compound  space group  case  method  remark  result  observed
Cd3Se2S  Imm2  (100) surface, 4.3 Å film  r2SCAN  -  ionization energy 6.1 eV  -
PdSi  No. 198  (001) surface plane, 4.9-Å-thick slab  WC  -  density of states within about 0.2 eV of the Fermi energy 0.286 states/eV per atom  -
LiCuS  No. 194  -  PBE  -  formation enthalpy -0.7 eV atom⁻¹  -
rutile GeO<sub>2</sub>  No. 136  (100) surface plane, 11.2-Å-thick slab  PW91  -  theoretical bandgap 1.8 eV  bulk GeO2 (rutile, P42/mnm): band gap 4.68 eV
ordered InSe<sub>0.5</sub>S<sub>0.5</sub>  No. 186  sheet, 3 ML  LDA  doubtful  ionization energy 5.6 eV  -
K2NaCl3  I4/mmm  -  HSE06@PBE  -  theoretical bandgap 6.1 eV  -
InGaMgO<sub>4</sub>  No. 160  neutral Ga monovacancy (VGa), 28-atom supercell, referenced to the pure elements  SevenNet-l3i5 (machine-learned potential)  -  energy of formation 8.2 eV  -
monoclinic Ga<sub>2</sub>O<sub>3</sub>  -  (100) surface plane, 17.9-Å-thick slab  LDA  -  electron affinity (EA) 5.2 eV  electron affinity 4 eV (single crystal, (100) face, photoemission spectroscopy)
Ag<sub>3</sub>O<sub>4</sub>  No. 14  (010) surface plane, 9.3-Å-thick slab  PBE  -  work function 6.2 eV  -
monoclinic HfO2  P21/c  neutral H interstitial, 24-atom cell  r2SCAN+D3(BJ)-ATM  -  theoretical largest energy gap near the Fermi level 4.483 eV; theoretical energy gap between occupied and unoccupied states 0.000 eV  undoped HfO2 (monoclinic, P21/c): band gap 5.7 eV
GeTe  -  sheet  PBE  -  ionization energy 4.2 eV  -
ordered In<sub>0.75</sub>Ga<sub>0.25</sub>Te  No. 121  (100) surface plane, 4.1-Å-thick slab  LDA  -  ⟨d<sub>NN</sub>⟩ 2.840 Å; distance between the top and bottom atomic planes of the slab 2.902 Å; smallest interatomic separation 2.638 Å  -
Ta<sub>2</sub>Mo<sub>2</sub>Se<sub>5</sub>S<sub>3</sub>  -  sheet  PBEsol  -  formation enthalpy -0.9 eV atom⁻¹  -
wurtzite MgTe  -  -  SCAN  -  theoretical bandgap 3.1 eV  band gap 3.49 eV (β, wurtzite, direct)
LuF<sub>3</sub>  No. 164  (11-20) surface plane, 5.8-Å-thick slab  r2SCAN  -  electron affinity (EA) 1.3 eV  -
CaCo<sub>2</sub>Ge<sub>2</sub>  No. 139  (101) surface plane, 3.7-Å-thick slab  PBE  -  density of states within about 0.2 eV of the Fermi energy 1.024 states/eV per atom  -